We ran PBE on AlB4N4P (R3m) (+1.5% (0001) biaxial strain) and found that its strain normal to the (0001) plane is -0.438 %.
We ran PBEsol on Li2TaSbO6 (R3) and found that its mean electron mass is 0.70 electron masses.
We ran MS2 on ordered Mg0.5Cd0.5SnO3 (R3) (remark: doubtful: it includes the strain energy of another functional's geometry) and found that its energy of formation is -1.83 eV per atom.
When Ga2GeMgN4 (I-4) is calculated with PBEsol, the volume is 11.5 Å³ per atom.
We ran PBEsol on BiBrO2Sr (Cmcm) and found that its elastic Debye temperature is 220.1 K.
We ran r2SCAN+rVV10 on AlAs8B7 (Imm2) (remark: doubtful: it includes the strain energy of another functional's geometry) and found that its energy of formation is 0.42 eV per atom.
We ran LDA on Mn3AgN (P-4m2) (remark: doubtful: it includes the strain energy of another functional's geometry) and found that its energy of formation is -0.30 eV per atom.
When Co2Au3In3 (P3m1) (-1.5% uniaxial strain along [0001]) is calculated with rVV10, the density of states within about 0.2 eV of the Fermi level is 0.622 states/eV per atom, the spin polarisation near the Fermi level is -31.27 %, the largest spin moment on one atom is 1.788 μB and the uniaxial stress, positive in tension is -0.441 GPa.
We ran r²SCAN on Cu2AlGaO4 (Imm2) (-1% biaxial strain in the (001) plane) and found that its longest distance from Cu to its first shell of neighbours is 1.846 Å and its strain normal to the (001) plane is 0.666 %.
We ran LDA on CdMgS6Zn4 (R3m) (+1% equibiaxial strain in (11-20), other strain components zero) and found that its computed smallest direct gap is 1.518 eV.
We ran r²SCAN on N5Nb3TaV (Cm) (-1.2% (001) biaxial strain) and found that its longest distance from Nb to its first shell of neighbours is 2.269 Å and its strain normal to the (001) plane is 0.725 %.
We ran PBEsol on Pb3SeTe2 (P-6m2) and found that its shear modulus (Hill average) is 20.57 GPa, its Young's modulus (Hill average) is 53.72 GPa, its elastic constant C11 is 61.62 GPa, its elastic constant C12 is 34.17 GPa and its elastic constant C13 is 36.24 GPa.
We ran PW91 on ordered EuSe0.5Te0.5 (P4/mmm) and found that its net moment is 3.49 μB per atom.
When marcasite iron ditelluride (-2% axial strain in the [010] direction) is calculated with PET-OMat-S (machine-learned potential), the lowest optical phonon at the zone centre (negative if imaginary) is 98.71 cm⁻¹.
When BaPbSn2O6 (P4/mmm) is calculated with PBE0@PBE, the computed smallest direct gap is 4.663 eV.
When Al3C5Nb3 (P6_3/mmc) is calculated with rev-vdW-DF2, the density of states within about 0.4 eV of the Fermi level is 0.302 states/eV per atom.
We ran optB88-vdW on delafossite PdCoO2 (R-3m) (at 12 GPa) and found that its volume is 10.0 Å³ per atom.
When a two-dimensional crystal of Bi2GeTe4 (with the lattice vectors of MnBi2Te4) is calculated with PBEsol, the electron affinity is 4.10 eV.
We ran PBE0@PBE on CdGe2I6 (P-3m1) (+3% (0001) biaxial strain) and found that its computed smallest direct gap is 3.356 eV.
We ran MACE-MPA-0 (machine-learned potential) on Ba3HfO9Ti2 (Cmm2) and found that its shear modulus (Hill average) is 80.67 GPa, its Young's modulus (Hill average) is 200.6 GPa, its Poisson's ratio (Hill average) is 0.243, its longitudinal speed of sound in a polycrystal is 6.003 km/s, its transverse speed of sound in a polycrystal is 3.497 km/s and its elastic Debye temperature is 480.0 K.
When a two-dimensional crystal of niobium diselenide is calculated with GFN1-xTB (tight binding) (remark: without LO-TO splitting), the top optical phonon is 265 cm⁻¹.
When Al9Ti2W (P4/mmm) (-0.8% axial strain in the [001] direction) is calculated with PET-OMat-S (machine-learned potential), the volume is 15.6 Å³ per atom.
When ordered Cd0.5Zn0.5Se0.5Te0.5 (Pmm2) (-2.4% equibiaxial strain in (100), other strain components zero) is calculated with PBE (remark: without LO-TO splitting), the top optical phonon is 189 cm⁻¹.
When MnSe (P63/mmc) (+1% uniaxial strain along [0001]) is calculated with r²SCAN, the largest spin moment on one atom is 4.223 μB, the energy relative to the unstrained cell is 0.535 meV/atom and the uniaxial stress, positive in tension is 1.126 GPa.
When CrInO3 (Pna2_1) (+2.4% (100) biaxial strain) is calculated with PW91, the net moment is 0.60 μB per atom.
We ran PBEsol on ordered Mg0.5Zn0.5O (R3m) (+2.4% (0001) biaxial strain) and found that its energy relative to the unstrained cell is 10.16 meV/atom and its mean in-plane stress, positive in tension is 5.787 GPa.
When CuBiS2 (Amm2) is calculated with PBE+D3, the density of states within about 0.2 eV of the Fermi level is 0.249 states/eV per atom and the mean Fermi velocity is 4.374 10⁵ m/s.
We ran rigid-ion Morse (force field) on ordered Mg2Sn0.5Si0.5O4 (F-43m) (-0.8% (001) biaxial strain) and found that its volume is 10.7 Å³ per atom.
We ran r2SCAN+rVV10 on S5Se5Sn3Ti2 (P3m1) and found that its computed band gap is 0.20 eV.
We ran SCAN on lanthanum ferrite (Pm-3m) (under 3 GPa pressure) and found that its density of states within about 0.2 eV of the Fermi level is 0.326 states/eV per atom, its spin polarisation near the Fermi level is -44.73 % and its largest spin moment on one atom is 3.268 μB. In experiments on LaFeO3 (orthorhombic perovskite, Pnma) at ambient pressure, the ordered moment is 3.9 μB (for Fe).
We ran PBE on Co2NiRuSi8 (R3m) (+2% equibiaxial strain in (10-10), other strain components zero) and found that its density of states within about 0.4 eV of the Fermi level is 0.344 states/eV per atom, its energy relative to the unstrained cell is 11.58 meV/atom and its mean in-plane stress, positive in tension is 6.623 GPa.
When Cd2ZnS2Se (P3m1) (+0.75% biaxial strain in the (0001) plane) is calculated with SevenNet-0 (machine-learned potential), the volume is 25.5 Å³ per atom.